kotoite-type trinickel diborate by r2SCANh → unit cell dimension a 4.447 Å, b 5.387 Å, lattice constant c 8.271 Å; vs measured: a = 4.459, b = 5.396, c = 8.297 Å (diffraction, on the paper's own axes)
ottemannite ditin trisulfide by LAK → cell volume per atom 26.3 Å^3/atom; vs measured: volume = 23.34 Å³/atom (diffraction)
1T-platinum disulphide by HSE06 (remark: it relaxed far from the starting structure) → highest Γ-point phonon frequency including LO-TO splitting 350 cm-1
dipotassium tetracyanozincate (K2Zn(CN)4) (space group Fd-3m, No. 227) by BLYP → B0 15 GPa
Cu3Au-type ScPt3 by HSE06 → magnetization M 0.00 μB per atom
Pb7Bi4Se13 (space group C2/m), on the r2SCAN+rVV10 structure by G0W0@r2SCAN → calculated minimum vertical gap between the valence and conduction bands 0.98 eV; vs measured: band gap = 0.23 eV (diffuse reflectance)
wurtzite cuprous hydride by rVV10 → cell volume per atom 8.3 Å^3/atom; vs measured: volume = 8.36 Å³/atom (diffraction)
wurtzite-stannite copper cadmium germanium sulfide by r2SCAN → unit cell dimension a 7.695 Å, lattice constant c 6.291 Å; vs measured: a = 7.702, b = 6.549, c = 6.293 Å (orthorhombic wurtzite-like, diffraction, on the paper's own axes)
scheelite lutetium lithium fluoride by MS2 → heat of formation -3.67 eV/atom
In6S7 (space group P21/m) by vdW-DF2 → heat of formation -0.59 eV/atom
NaBH4 (space group P42/nmc) by SCAN → cell volume per atom 8.7 Å^3/atom
ZnIn2Te4 (space group I-4) by revTPSS → cell volume per atom 33.8 Å^3/atom
zircon-type lutetium(III) phosphate by MS2 → calculated band gap 6.48 eV; vs measured: band gap = 8.27 eV (approximate value)
Y-123 (yttrium barium cuprate) by BLYP → elastic stiffness coefficient c33 98.4 GPa, elastic stiffness coefficient c44 42.4 GPa, elastic stiffness coefficient c66 75.7 GPa
anatase titanium(IV) oxide (space group I4_1/amd, No. 141) by BLYP → cell volume per atom 12.0 Å^3/atom; vs measured: volume = 11.37 Å³/atom (298 K, diffraction)
BiCu3O2(SeO3)2Cl francisite by revPBE+D3 (remark: in its own antiferromagnetic order) → magnetization M 0.00 μB per atom
tetragonal CsPb2Br5 by r2SCAN → unit cell dimension a 8.527 Å, lattice constant c 15.536 Å; vs measured: a = 8.476, c = 15.197 Å (powder XRD)
A15 trichromium silicide by r2SCAN+D4 → spin moment at the Cr site 0.85 Bohr magnetons
hexagonal cupric selenide by vdW-DF2 → unit cell dimension a 4.166 Å, lattice constant c 18.312 Å; vs measured: a = 3.94, c = 17.26 Å (hexagonal)
europium diselenide (EuSe2) (space group I4/mcm, No. 140) by r2SCANh → cell volume per atom 26.6 Å^3/atom
thallium selenide iodide (Tl6SeI4) (space group P4/mnc, No. 128), r2SCAN+rVV10 optimized structure by DD-RSH-CAM with spin-orbit coupling → calculated minimum vertical gap between the valence and conduction bands 1.89 eV; vs measured: band gap = 1.86 eV (tetragonal, direct)
EuAuSb (space group P6_3/mmc, No. 194) by BLYP → cell volume per atom 29.6 Å^3/atom; vs measured: volume = 26.70 Å³/atom (diffraction)
rocksalt lithium iodide by r2SCAN → G_iso 12.8 GPa, isotropic Young's modulus 31.6 GPa, orientation-averaged Poisson's ratio 0.238, elastic stiffness coefficient c11 34.5 GPa, elastic stiffness coefficient c12 12.9 GPa, elastic stiffness coefficient c13 12.9 GPa; vs measured: shear modulus = 10.89 GPa (NaCl structure, polycrystal, 298 K, Voigt-Reuss-Hill average of single-crystal constants, from single-crystal elastic constants), Young's modulus = 27.45 GPa (NaCl structure, polycrystal, 298 K, Voigt-Reuss-Hill average of single-crystal constants, from single-crystal elastic constants), Poisson's ratio = 0.262 (NaCl structure, polycrystal, 298 K, Voigt-Reuss-Hill average of single-crystal constants, from single-crystal elastic constants), C11 = 28.5 GPa (300 K), C12 = 14 GPa (300 K)
LiIO3 (space group P63) by HSE06 → ion-clamped dielectric constant 3.17; vs measured: electronic permittivity = 3.61 (in the basal plane, measured optical dielectric tensor)